First-principles data

formula  symmetry  system  method  remark  atomic volume [Å3/atom]  measured
Ta<sub>6</sub>PdPt  Pm-3  uniaxial [111] strain of +0.8%  DFT-r2SCAN  -  17.3  -
CS14  R-3m  -  r2SCAN+D3(BJ)-ATM  -  25.8  volume = 25.30 Å³/atom (diffraction)
PdNi<sub>2</sub>Au<sub>2</sub>In  P3m1  -  r2SCAN-L  -  15.5  -
La<sub>2</sub>Fe<sub>2</sub>CoPtB<sub>4</sub>  C222  uniaxial [001] strain of -0.75%  PET-MAD-S 1.6 (machine-learned potential)  -  14.0  -
defect chalcopyrite HgGa2Se4  I-4  -  PET-OMat-S (machine-learned potential)  -  27.2  -
InGa<sub>2</sub>  I4/mmm  -  SevenNet-l3i5 (machine-learned potential)  doubtful: it relaxed to a cell whose proportions differ from the given one's by over 8%  22.2  -
ZrMn<sub>2</sub>Pd<sub>9</sub>  P4/mmm  uniaxial [100] strain of +2.4%  PET-OMat-S (machine-learned potential)  -  15.6  -
Zr3AlO  Cmcm  +0.5% biaxial strain in the (001) plane  HSE12  -  17.1  -
UCoP2  P4/nmm  +2% uniaxial strain along [001]  DFT-HSE06  doubtful  16.3  -
wurtzite mercuric selenide  -  -  DFT-PBEsol  -  29.0  HgSe (F-43m): volume = 28.15 Å³/atom (diffraction)
Cu<sub>2</sub>AlGaO<sub>4</sub>  R-3m  -  r2SCAN+D3(BJ)-ATM  -  10.3  -
Pt<sub>3</sub>Cu<sub>2</sub>  R-3m  at p = 10 GPa  MEAM (force field)  -  13.5  -